DFT results

Na$_2$BaSiSe$_4$ in I$\bar{4}$2m
functional: HSE12s
calculated minimum vertical band gap: 3.160 eV
directional harmonic mean hole mass ⟨1/m$_h$*⟩⁻¹: 0.965 m_e

pyrite-type magnesium ditelluride, (110) facet, 5.0 Å thick layer
functional: HSE06@PBE
calculated minimum vertical band gap: 1.895 eV

bismuth thiobromide in P2$_1$/m, nanosheet, 1 layer thick
functional: GLLB-SC
calculated minimum vertical band gap: 3.576 eV
measured: BiSBr (Pnma): smallest direct gap 2.25 eV (nanostructure, optical absorption)

Ra$_2$TeF$_2$ in I4/mmm
functional: HSE06 hybrid DFT
calculated minimum vertical band gap: 3.307 eV

Bi$_2$Se$_2$Te in Immm
functional: HSE06 hybrid DFT
calculated minimum vertical band gap: 0.863 eV
measured: Bi2Se2Te (alloy, R-3m): band gap 0.25 eV (ARPES at 10-80 K)

BeZnGe$_2$As$_4$ in I$\bar{4}$, (100) facet, 13.8 Å thick layer
functional: HISS
calculated minimum vertical band gap: 1.690 eV

Bi$_2$Sb$_2$S$_3$Se$_3$ in Pmc2$_1$, nanosheet, 1 layer thick
functional: HSE06+D3(BJ)
calculated minimum vertical band gap: 1.585 eV
directional harmonic mean hole mass ⟨1/m$_h$*⟩⁻¹: 0.997 m_e

AcLaS$_4$ in Cm, (010) facet, 10.3 Å thick layer
functional: v2-sregTM
calculated minimum vertical band gap: 2.173 eV

Rb2NaRhF6 in Fm-3m
functional: HSE06 hybrid DFT
calculated minimum vertical band gap: 4.522 eV

gallium monoarsenide in P4$_2$/mnm, (100) facet, 10.4 Å thick layer
functional: HSEsol
calculated minimum vertical band gap: 1.652 eV
measured: bulk GaAs (zincblende, F-43m): band gap 1.42 eV (300 K, spectroscopic ellipsometry)

Fr2AsOF5 in I4mm, (100) surface, 12.7 Å film
functional: HSE06 hybrid DFT
calculated minimum vertical band gap: 5.052 eV

palladium phosphide sulfide in Pbcn, nanosheet, number of layers: 2
functional: DFT-LDA
calculated minimum vertical band gap: 1.338 eV
measured: bulk PdPS (Pbcn): optical gap 1.38 eV (single crystal, 298 K, optical transmission)

beryllium diphosphide in P2$_1$/c
functional: r²SCAN+D3(BJ)-ATM
calculated minimum vertical band gap: 1.259 eV

14H-lead diiodide
functional: HISS
calculated minimum vertical band gap: 3.147 eV
measured: PbI2 (hexagonal, P-3m1): band gap 2.3 eV (300 K, direct)

Cs2S in Pnma
functional: HSE03
calculated minimum vertical band gap: 2.875 eV

Sr3SeTe2 in Immm, (100) surface, 9.1 Å film
functional: HSE06 hybrid DFT
calculated minimum vertical band gap: 2.597 eV